PET-MAD-S 1.6 (machine-learned potential) run on Ni₅Si (P-62m, No. 189), +1.5% uniaxial strain along [11-20] finished: average volume per atom = 10.4 Å³/atom
rVV10 run on C₈H₂₀Cl₄Se₂Sn (P2₁/c, No. 14) finished: average volume per atom = 11.7 Å³/atom; vs observed: volume 11.92 Å³/atom (120 K, diffraction)
r2SCAN meta-GGA run on Cu₂LaLuO₆ (R32, No. 155), at 8 GPa finished: average volume per atom = 10.6 Å³/atom
r2SCAN meta-GGA run on Mg3Sn5 (Pmmm) finished: average volume per atom = 24.4 Å³/atom